{"formula": "MnO(OH)", "sg": "Pmn21", "xc": "r2SCAN+rVV10", "cell volume per atom [Å³ per atom]": 9, "measured": "MnO(OH) (Pnma): volume = 8.72 Å³/atom (diffraction)"}